At the LDA (VWN) level, TiReS3Se (space group P3m1, no. 156) shows an electronic density of states near the Fermi level (within about 0.2 eV) of 0.643 states/eV per atom.
At the MACE-MPA-0 (machine-learned potential) level, β-tridymite SiO2 (space group P63/mmc, no. 194) (pressure: 6 GPa) shows an atomic volume of 16.6 Å^3/atom. As measured, SiO2 (P63/mmc) at ambient pressure has a volume of 15.23 Å³/atom (diffraction).